First-principles data

According to HSE06, Sr2Ga2Si2PN5 (P1) has a computed Eg (direct) of 3.527 eV. At the DD-r²SCANH level, rhombohedral MgAl2TiO6 (R-3) shows a computed Eg (direct) of 6.596 eV. At the HSE06 level, monoclinic Cd2HgZnSe4 (Cm) (ε_biax = +1.6% in the (001) plane) shows a computed Eg (direct) of 1.031 eV, an energy relative to the unstrained structure of 2.881 meV atom⁻¹ and an average in-plane stress (σxx + σyy)/2 (tensile > 0) of 1.042 GPa. At the ωB97X level, Zn4SnSiO8 (I-4) shows a computed Eg (direct) of 8.584 eV. At the TM level, cubic KTaO3 (relaxed from Pm-3m) shows a computed Eg (direct) of 2.826 eV. Measurements on KTaO3 (Pm-3m) find a smallest direct gap of 4.35 eV (single crystal, spectroscopic ellipsometry). According to r²SCANh+SOC, rhombohedral Al7PAs5Sb (R3m) (at the lattice parameters of Ga7PAs5Sb) has a computed Eg (direct) of 1.517 eV. At the LDA level, triclinic H3S2 (P1) shows a computed Eg (direct) of 3.635 eV. At the r²SCAN+D3(BJ) level, monoclinic MgGa2Se2Te2 (C2) shows a computed Eg (direct) of 2.051 eV. At the HSE06 level, orthorhombic CdZnGeO4 (Imma) shows a computed Eg (direct) of 2.375 eV. At the r²SCAN level, tetragonal LuSb2O4Cl (P4/mmm) (ε_biax = +2.4% in the (100) plane) shows a computed Eg (direct) of 1.969 eV. At the HSE06 level, rhombohedral Ag2SnCdCl6 (R3) shows a computed Eg (direct) of 3.901 eV. At the HSE06 level, cubic AlVO4 (F-43m) (under biaxial strain of +2% in the (001) plane, other dimensions fixed) shows a computed Eg (direct) of 5.134 eV, an energy relative to the unstrained structure of 11.17 meV atom⁻¹ and an average in-plane stress (σxx + σyy)/2 (tensile > 0) of 4.152 GPa.